DFT results

[WC] cubic Laves phase SrPd2 in Fd-3m, cubic: calculated energy gap = 0.00 eV
[GGA-PBEsol] Mn6AgZnN2 in P4/mmm, tetragonal: DOS within ~0.4 eV of E_F = 0.890 states/eV per atom, degree of spin polarisation around E_F = -11.47 %, maximum local spin moment = 3.193 Bohr magnetons
[GGA-PBEsol] Mg3As2 (magnesium arsenide) in Pn-3m, cubic: effective mass of electrons = 0.08 m₀
[PBE+D3(BJ)] PtSe2 (platinum diselenide), isolated sheet, bilayer, 0° twist, Se atop Pt: unit-cell parameter a = 3.705 Å, avg. NN distance r_NN = 2.516 Å, height difference Δz between the highest and lowest atoms = 8.228 Å, center-to-center interlayer distance = 5.572 Å
[r²SCAN] V2NbCN2 in Amm2, orthorhombic: density = 6.493 g/cc, avg. NN distance r_NN = 2.036 Å, unit-cell parameter a = 2.731 Å, unit-cell parameter b = 8.800 Å, cell length c = 4.997 Å, average distance from V to its 6 nearest neighbors = 2.052 Å
[MACE-MPA-0 (machine-learned potential)] TiCrN2 in P4/nmm, 4 + 4 superlattice (remark: not the ground state): atomic volume = 9.2 Å3/atom
[RPBE] WS2, sheet, two layers, parallel, S over W: calculated energy gap = 1.51 eV
[PET-OMAD-S (machine-learned potential)] CuAu-ordered Ga2PAs in P-4m2, tetragonal: single-crystal elastic constant C44 = 53.20 GPa, isotropic Poisson ratio (VRH) = 0.261, calculated Vickers hardness (empirical relation) = 6.121 GPa, polycrystalline P-wave velocity = 5.130 km/s, aggregate shear-wave velocity V_S = 2.916 km/s, elastic Debye temperature θ_D = 347.8 K
[HSE] BiSbSeTe2, isolated sheet, bilayer, 0° twist, Te atop Te (remark: doubtful): electron affinity (EA) = 4.22 eV
[MACE-MPA-0 (machine-learned potential)] Bi4O4TeS in P4/nmm, tetragonal, superlattice, 2/2 stacking: enthalpy of formation = -1.06 eV/atom
[PBE+D3(BJ)] GaSe, sheet, two layers, turned 180°, Se over a hollow: electron affinity (EA) = 3.99 eV
[GGA-PBEsol] Mo2Ni2Cu2AlIr in Pmmm, orthorhombic, superlattice, 2/2 stacking: enthalpy of formation = 0.03 eV/atom
[GGA-PBE] GaAlAsSb in R3m (remark: doubtful: it includes the strain energy of another functional's geometry): enthalpy of formation = -0.27 eV/atom
[PBE+D3(BJ)] TaSTe, isolated sheet, 180°-twisted bilayer, S-on-Te stacking: DOS within ~0.2 eV of E_F = 0.765 states/eV per atom, binding energy per unit area between the two layers = 0.424 J/m2
[HSE06@PBE] M'-yttrium tantalate in P2/c, monoclinic: calculated energy gap = 5.93 eV; vs experiment: band gap = 5.1 eV (powder, absorption edge and luminescence excitation)
[r2SCAN+rVV10] C15 CaAl2 in Fd-3m (remark: doubtful: it includes the strain energy of another functional's geometry): enthalpy of formation = -0.36 eV/atom; vs experiment: formation enthalpy = -100 kJ/mol
[GGA-PBE] NaLiNb2O6 in R3, rhombohedral, superlattice, 2/2 stacking: density = 4.411 g/cc, avg. NN distance r_NN = 1.962 Å, unit-cell parameter a = 5.391 Å, cell length c = 27.98 Å, average distance from Li to its 6 nearest neighbors = 2.250 Å, average distance from Na to its 6 nearest neighbors = 2.411 Å
[GGA-PBEsol] HfTiGe2 in Pmma, orthorhombic: atomic volume = 17.0 Å3/atom
[GGA-PBE] Hf3Ti in P4/mmm: atomic volume = 21.2 Å3/atom
[GFN1-xTB (tight binding)] Al2AsP in P3m1, trigonal, superlattice, 2/2 stacking: atomic volume = 21.5 Å3/atom
[GGA-PBEsol] Yb2RbTlS2Se2 in R3m, 2 + 2 superlattice: density = 6.765 g/cc, avg. NN distance r_NN = 2.864 Å, unit-cell parameter a = 4.037 Å, cell length c = 89.51 Å, average distance from Tl to its 6 nearest neighbors = 3.123 Å, average distance from Rb to its 6 nearest neighbors = 3.327 Å
[GGA-PBEsol] millerite (nickel monosulfide) in R3m, rhombohedral: atomic volume = 13.2 Å3/atom; vs experiment: volume = 13.96 Å³/atom (diffraction)
[GGA-PBE] Al2SeS, isolated sheet: calculated energy gap = 2.07 eV
[rSCAN] MnP-type palladium monosilicide (remark: doubtful: it includes the strain energy of another functional's geometry): enthalpy of formation = -0.50 eV/atom; vs experiment: formation enthalpy = -57.8 kJ/mol
[GGA-PBE] SrMgZnN2 in P2/m, monoclinic, superlattice, 1/1 stacking: effective mass of electrons = 0.14 m₀
[r2SCAN+D3(BJ)] Mo2W2S4Se3Te in Pm, 2 + 2 superlattice: average distance from Mo to its 6 nearest neighbors = 2.489 Å, average distance from W to its 6 nearest neighbors = 2.494 Å
[SevenNet-0 (machine-learned potential)] AlInB4P4As2 in P-4m2, 2 + 2 superlattice: atomic volume = 15.6 Å3/atom
[PET-OMAD-S (machine-learned potential)] Hg4TeSSe2 in P3m1, trigonal, superlattice, 2/2 stacking: atomic volume = 29.3 Å3/atom
[HSE06@PBE] HfZrSn2O8 in P-1, 1 + 1 superlattice: calculated energy gap = 4.41 eV
[LDA] SnGeS2Se2 in P3m1, trigonal, superlattice, 1/1 stacking: single-crystal elastic constant C44 = 15.09 GPa, isotropic Poisson ratio (VRH) = 0.299
[WC] ScVGe2 in Pmn2_1, orthorhombic: enthalpy of formation = -0.50 eV/atom
[GGA-PBEsol] ceria (cerium dioxide): hole effective mass m_h* harmonically averaged over directions = 1.358 m₀